Simulation summary

Calculations on NiTe2 (space group Cmcm) with DFT (LDA) yield a mean atomic volume of 22 Å³ per atom. Experiment gives NiTe2 (P-3m1) a volume of 22.94 Å³/atom (diffraction). Calculations on Sc2CoSi2 (space group C2/m) with DFT-PBE yield a mean atomic volume of 16 Å³ per atom.